Q: What does r²SCAN+rVV10 give for Ti₂Se₉ (P1̄, no. 2)?
A: The band gap pressure coefficient is -48.5 meV/GPa, the theoretical hydrostatic deformation potential of the gap (dE_g/dlnV) is 0.76 eV, the theoretical dE_g^dir/d ln V is 0.59 eV and the bulk modulus under hydrostatic loading is 15.7 GPa.

Q: What does r²SCAN+rVV10 give for Ba₂GaAsTe₅ (Pnma, no. 62)?
A: The band gap pressure coefficient is -54.2 meV/GPa, the theoretical hydrostatic deformation potential of the gap (dE_g/dlnV) is 1.41 eV, the theoretical dE_g^dir/d ln V is 1.48 eV and the bulk modulus under hydrostatic loading is 26.0 GPa.

Task: estimate the r²SCAN+U result for Ba₃La₇Cr₇Ti₃O₃₀ (P1, no. 1).
Answer: band gap pressure coefficient -10.3 meV/GPa, theoretical hydrostatic deformation potential of the gap (dE_g/dlnV) 1.92 eV, fractional change in magnetic moment per fractional change in volume 0.22 and bulk modulus under hydrostatic loading 186 GPa

Task: estimate the r2SCAN result for BiTiBO₅ (C2/c, no. 15).
Answer: band gap pressure coefficient -4.1 meV/GPa, theoretical hydrostatic deformation potential of the gap (dE_g/dlnV) 0.70 eV, theoretical dE_g^dir/d ln V 0.63 eV and bulk modulus under hydrostatic loading 173 GPa

Q: What does r2SCAN give for MoN₂ (molybdenum dinitride) (P6̄m2, no. 187)?
A: The band gap pressure coefficient is 7.5 meV/GPa, the theoretical hydrostatic deformation potential of the gap (dE_g/dlnV) is -2.54 eV, the theoretical dE_g^dir/d ln V is -3.12 eV and the bulk modulus under hydrostatic loading is 337 GPa.
In the lab, MoN2 (3-layer polytype, R3m) shows a bulk modulus of 77 GPa (powder, 300 K, synchrotron XRD in diamond-anvil cell).

Q: What does r²SCAN+U give for ordered Sr₁.₅Ca₀.₅MnO₄ (P4mm, no. 99)?
A: The band gap pressure coefficient is 30.6 meV/GPa, the theoretical hydrostatic deformation potential of the gap (dE_g/dlnV) is -4.34 eV, the theoretical dE_g^dir/d ln V is -4.34 eV, the fractional change in magnetic moment per fractional change in volume is 0.41 and the bulk modulus under hydrostatic loading is 142 GPa.

Task: estimate the r2SCAN result for CaPt3O6 (Cmmm).
Answer: band gap pressure coefficient 13.9 meV/GPa, theoretical hydrostatic deformation potential of the gap (dE_g/dlnV) -2.87 eV, theoretical dE_g^dir/d ln V -2.87 eV and bulk modulus under hydrostatic loading 206 GPa

Q: What does r2SCAN give for xenotime terbium phosphate (remark: 4f levels left out)?
A: The band gap pressure coefficient is 31.0 meV/GPa, the theoretical hydrostatic deformation potential of the gap (dE_g/dlnV) is -4.64 eV, the theoretical dE_g^dir/d ln V is -7.71 eV and the bulk modulus under hydrostatic loading is 150 GPa.

Task: estimate the r²SCAN+U result for CoSc2SnO6 (R3).
Answer: band gap pressure coefficient 8.1 meV/GPa, theoretical hydrostatic deformation potential of the gap (dE_g/dlnV) -1.45 eV, theoretical dE_g^dir/d ln V -1.27 eV, fractional change in magnetic moment per fractional change in volume 0.01 and bulk modulus under hydrostatic loading 179 GPa

Q: What does r2SCAN give for SrCuIrO₆ (C2, no. 5)?
A: The band gap pressure coefficient is -9.7 meV/GPa, the theoretical hydrostatic deformation potential of the gap (dE_g/dlnV) is 0.81 eV, the theoretical dE_g^dir/d ln V is 0.55 eV, the fractional change in magnetic moment per fractional change in volume is 0.13 and the bulk modulus under hydrostatic loading is 83.3 GPa.

Q: What does r2SCAN give for RhSnSbO₆ (P4₂nm, no. 102)?
A: The band gap pressure coefficient is 31.8 meV/GPa, the theoretical hydrostatic deformation potential of the gap (dE_g/dlnV) is -6.97 eV, the theoretical dE_g^dir/d ln V is -5.59 eV and the bulk modulus under hydrostatic loading is 219 GPa.

Q: What does r2SCAN give for rhombohedral chromium(III) sulfide?
A: The band gap pressure coefficient is -5.8 meV/GPa, the theoretical hydrostatic deformation potential of the gap (dE_g/dlnV) is 0.43 eV, the theoretical dE_g^dir/d ln V is 0.02 eV, the fractional change in magnetic moment per fractional change in volume is 0.41 and the bulk modulus under hydrostatic loading is 73.0 GPa.

Q: What does r2SCAN give for dolomite calcium magnesium carbonate?
A: The band gap pressure coefficient is 15.0 meV/GPa, the theoretical hydrostatic deformation potential of the gap (dE_g/dlnV) is -1.42 eV, the theoretical dE_g^dir/d ln V is -1.01 eV and the bulk modulus under hydrostatic loading is 94.6 GPa.
When CaMg(CO3)2 (R-3) is measured, the bulk modulus is 94 GPa (single crystal, single-crystal X-ray compression).

Q: What does r2SCAN give for colquiriite-type LiCaGaF₆?
A: The band gap pressure coefficient is 67.3 meV/GPa, the theoretical hydrostatic deformation potential of the gap (dE_g/dlnV) is -4.79 eV, the theoretical dE_g^dir/d ln V is -4.99 eV and the bulk modulus under hydrostatic loading is 71.1 GPa.

Task: estimate the r2SCAN result for melilite-type barium magnesium disilicate.
Answer: band gap pressure coefficient 70.8 meV/GPa, theoretical hydrostatic deformation potential of the gap (dE_g/dlnV) -6.40 eV and bulk modulus under hydrostatic loading 90.3 GPa
In the lab, Ba2MgSi2O7 (C2/c) shows a bulk modulus of 85 GPa (high-pressure synchrotron X-ray diffraction).

Q: What does r²SCAN+rVV10 give for C₁₈H₂₈Br₂ (P1̄, no. 2)?
A: The band gap pressure coefficient is -52.1 meV/GPa, the theoretical hydrostatic deformation potential of the gap (dE_g/dlnV) is 0.60 eV, the theoretical dE_g^dir/d ln V is 0.66 eV and the bulk modulus under hydrostatic loading is 11.6 GPa.